DFT results

CdZn2S2Se (space group R3m), neutral Se vacancy, 24-atom cell by HSE06 (remark: doubtful: the k-mesh, or the interpolation on it, may be too coarse) -> calculated largest energy gap near the Fermi level 2.223 eV, calculated E_gap (HOMO-LUMO) 2.223 eV
ZrCoHg (space group P-62m, hexagonal) by WC (remark: doubtful) -> net spin moment 0.0 μ_B/atom
ZrPtGa (space group P-62c), Hf substituting for Zr, 1 in 12 by HSE06 -> DOS within ~0.4 eV of E_F 0.261 states/eV per atom
MgBe₂Se₃(010) slab (space group Cc, monoclinic), film thickness 17.3 Å by r²SCAN -> CBM depth below vacuum 2.8 eV
Ba2GeAs2 (space group P21/c), Sb substituting for Ge, 1 in 8 by PET-OMat-S (machine-learned potential) -> substitutional energy 0.3 eV
InAlGa₂P₃As (space group Pm, monoclinic) by PBEsol+D3(BJ) -> reciprocal of the direction-averaged inverse hole effective mass 0.217 m₀
Mg₅Pd₆Sn(001) slab (space group P2/m, monoclinic), film thickness 19.9 Å by HSE03 (remark: doubtful: it includes the strain energy of another functional's geometry) -> γ_surf 1.2 J/m²
In₃GaAl₂N₆ (space group C2, monoclinic), Zn(Al), site fraction 1/8 by r²SCAN -> substitutional energy 4.5 eV
damiaoite (PtIn₂), Ru(Pt), site fraction 1/8 by optB88-vdW (remark: doubtful: it includes the strain energy of another functional's geometry) -> substitutional energy 1.7 eV
V₂IrTe₆ (space group C2/m, monoclinic) by PBEsol+DMFT -> long-time d-shell moment in the paramagnet (maximum over sites) 2.093 μ_B, largest unscreened (instantaneous) d-shell local moment 2.608 μ_B
Zr₃TiN₄ (space group P-1, triclinic), Zr(Ti)⁰, 32-atom host supercell by BEEF-vdW -> DOS within ~0.4 eV of E_F 0.378 states/eV per atom
CoNi4Cu (space group P4/mmm), (101) surface, 4.8 Å film by PBEsol+DMFT -> long-time d-shell moment in the paramagnet (maximum over sites) 1.302 μ_B, largest unscreened (instantaneous) d-shell local moment 1.769 μ_B, quasi-particle mass in units of the bare band mass 3.797
Sr₂SeBr₂, Te(Br) in a sheet, site fraction 1/14 by r2SCAN+D3(BJ) -> total spin magnetic moment of the cell 1 μ_B, maximum spin magnetic moment on a single atom 0.658 μ_B
CdAs2 (space group P21/c), (001) surface, 12.3 Å film by TASK -> CBM depth below vacuum 4.6 eV
CsClF(110) slab (space group I4/mmm, tetragonal), film thickness 9.0 Å by r2SCAN+SOC (remark: doubtful: it includes the strain energy of another functional's geometry) -> γ_surf 0.1 J/m²
MnFe₅PdNi₃ (space group P4mm, tetragonal) by SOGGA (remark: doubtful: it includes the strain energy of another functional's geometry) -> formation energy 0.1 eV/atom
Mg₄SiGeO₈ (space group Pmc2₁, orthorhombic) by r²SCAN -> average volume per atom 11 Å^3/atom
La₃CrAl₃Ge₂ (space group P31m, trigonal) by AM05 -> DOS within ~0.4 eV of E_F 0.439 states/eV per atom, electron spin polarization in an energy window around E_F -7.80 %, maximum spin magnetic moment on a single atom 2.741 μ_B
MgTl₂SiTeSe₃ (space group Cm, monoclinic) by HSEsol (remark: doubtful: it includes the strain energy of another functional's geometry) -> enthalpy of mixing ΔH_mix from the I-42m end members MgTl₂SiTe₄ and MgTl₂SiSe₄ 5.414 meV atom⁻¹
Mn₄GaGe₃ (space group R3, rhombohedral) by PBEsol -> DOS within ~0.4 eV of E_F 0.776 states/eV per atom, electron spin polarization in an energy window around E_F 0.19 %, maximum spin magnetic moment on a single atom 1.797 μ_B
TiSn₄Se₁₀ (space group P-3m1, trigonal), Sb(Se) (site 3 of 5), 10% Sb doping by r2SCAN+D3(BJ) -> unit-cell parameter a 3.769 Å, c 31.63 Å, average distance from the dopant site to its 3 nearest neighbors 2.847 Å, relative change in volume per atom 1.792 %
NbSe₂IBr (space group P-1, triclinic) by r2SCAN+D3(BJ) -> average volume per atom 28 Å^3/atom
PdPtSi (space group P4/nmm) by r²SCAN -> B_0 187 GPa
Ti2CoIrGe2 (space group Pmc21) by LDA -> DOS within ~0.4 eV of E_F 0.752 states/eV per atom
HfI₄ (space group P-1, triclinic), Hᵢ⁰, 30-atom host supercell by MS0 -> total spin magnetic moment of the cell 1 μ_B, maximum spin magnetic moment on a single atom 0.286 μ_B
Co₄NiAg₃ (space group Cmmm, orthorhombic) by EAM (force field) -> Debye temperature derived from elastic moduli 310.8 K
Mn₆Sn₂CN (space group C2/m, monoclinic) by PBEsol -> mean nearest-neighbour (NN) distance of nitrogen for a coordination number of 6 1.937 Å, mean nearest-neighbour (NN) distance of carbon for a coordination number of 6 1.961 Å
Li₂HfCl₆ (space group R-3, rhombohedral), nanosheet, 2-layer stack by HISS -> CBM depth below vacuum 3.3 eV
Y₂PdAs₂(11-20) slab (space group P6₃mc, hexagonal), film thickness 6.4 Å by r²SCAN (remark: doubtful: it includes the strain energy of another functional's geometry) -> γ_surf 1.4 J/m²
GeSSe (space group Pmm2, orthorhombic) by LDA (remark: doubtful: it relaxed to a cell whose proportions differ from the given one's by over 8%) -> average volume per atom 22 Å^3/atom
KNCO (space group R3m), (11-20) surface, 12.5 Å film by HSE06 -> ionization potential 6.5 eV
alpha-Cu₃V₂O₈ (space group P-1, triclinic), Cr(Cu) (4-fold site), site fraction 1/6 by HISS (remark: doubtful) -> calculated largest energy gap near the Fermi level 3.115 eV; vs experimental value: undoped Cu3V2O8 (P-1): band gap 2.18 eV (powder, diffuse reflectance)